Simulation summary

We ran mBEEF on rhombohedral GeTe (-0.8% biaxial strain in the (10-10) plane) and found that its atomic volume is 26.2 A^3/atom. When unstrained GeTe (Fm-3m) is measured, the volume is 27.16 Å³/atom (diffraction).
We ran HSE06 on Ga₂FeSi in #194 and found that its atomic volume is 13.3 A^3/atom.
We ran SevenNet-l3i5 (machine-learned potential) on BiLaO₄ in #88 (remark: doubtful: the cell is unstable against strain in DFT) and found that its elastic modulus C11 is 156.1 GPa, its elastic modulus C12 is 97.67 GPa, its elastic modulus C13 is 52.54 GPa, its elastic modulus C33 is 131.9 GPa and its elastic modulus C44 is 14.96 GPa.
We ran HSE06+D3(BJ) on TiSnPtS6 in R3 (at 2 GPa) and found that its atomic volume is 18.7 A^3/atom.
When Pb₂Mn₂Y in #139 is calculated with BEEF-vdW (remark: not the ground state), the net magnetic moment μ is 1.51 Bohr magnetons per atom.
We ran HSE06 on AlCdIrTi in #216 and found that its theoretical electronic band gap is 0.65 eV.
When LiCdInSe3 in Cm (+1.2% biaxial strain in the (001) plane) is calculated with PBEsol (remark: without LO-TO splitting), the top zone-centre optical mode is 378 cm⁻¹.
We ran rigid-ion Morse (force field) on post-perovskite MgGeO₃ (+2% biaxial strain in the (010) plane, other dimensions held) and found that its strain energy per atom is 12.07 meV atom⁻¹ and its mean biaxial stress (tension positive) is 9.796 GPa.
When Al₄ZnCdO₈ in #216 is calculated with PBEsol, the Voigt-Reuss-Hill Poisson ratio ν_VRH is 0.316, the longitudinal wave velocity of the polycrystalline aggregate is 7.833 km s⁻¹, the speed of sound (shear waves, polycrystal) is 4.064 km s⁻¹ and the Debye temperature derived from elastic moduli is 628.3 K.
We ran r2SCAN on Zn₂Li₂AsP in #8 (+2.4% uniaxial strain along [100], other dimensions held) and found that its theoretical minimum direct band gap is 1.366 eV.
When Ga₂PdPtZr₂ in #187 is calculated with HISS+SOC, the theoretical electronic band gap is 0.00 eV.
When NOF in #19 (at 3 GPa) is calculated with r²SCAN+D3(BJ), the atomic volume is 11.4 A^3/atom.
When Ga3VO7 in R3m (+2% biaxial strain in the (11-20) plane, other dimensions held) is calculated with r2SCAN, the strain energy per atom is 10.21 meV atom⁻¹ and the mean biaxial stress (tension positive) is 6.639 GPa.
We ran r2SCAN on FeMnYGe₂ in #119 and found that its atomic volume is 17.3 A^3/atom.
When Y2TeSe in R3m is calculated with r2SCAN (remark: doubtful), the mean Fermi velocity ⟨vF⟩ is 2.936 10⁵ m/s.
When BiIn₄Sb₃ in #215 (+1.6% uniaxial strain along [001]) is calculated with r2SCAN (remark: without LO-TO splitting), the top zone-centre optical mode is 167 cm⁻¹.
When PdSrO₃ in #63 is calculated with SevenNet-0+D3(BJ) (machine-learned potential) (remark: doubtful: it relaxed to a cell whose proportions differ from the given one's by over 8%), the Debye temperature derived from elastic moduli is 436.7 K.
When InScSe₂ in #194 (-1% biaxial strain in the (0001) plane) is calculated with HSE06, the theoretical electronic band gap is 0.55 eV.
When Ba₂OTe in #129 is calculated with DD-RSH-CAM+SOC, the theoretical minimum direct band gap is 2.957 eV. Experiment gives it an optical gap of 2.93 eV (for light polarised perpendicular to c, at an unstated temperature, by optical absorption, on a thin flake of a single crystal).
We ran HSE06 on Ta2PdSi2 in Immm and found that its atomic volume is 15.0 A^3/atom.
When Bi₂MgTe₄ in #166 is calculated with BEEF-vdW, the atomic volume is 34.6 A^3/atom.
When W₄Ta in #166 (-1% biaxial strain in the (11-20) plane) is calculated with PET-OMAD-S (machine-learned potential), the atomic volume is 15.9 A^3/atom.
When Mo₃V in #225 (on the lattice of NbMo3) is calculated with PBEsol, the electron-phonon coupling strength λ is 0.289 and the electron mean free path (EMFP) at room temperature is 13.44 nm.
When VSn2S2Se4 in P3m1 (on the lattice of TaSn2S2Se4) is calculated with rVV10, the density of states within about 0.2 eV of the Fermi energy is 0.492 states/eV per atom, the degree of spin polarisation around EF is 73.12 % and the highest spin moment of any atom is 1.343 Bohr magnetons.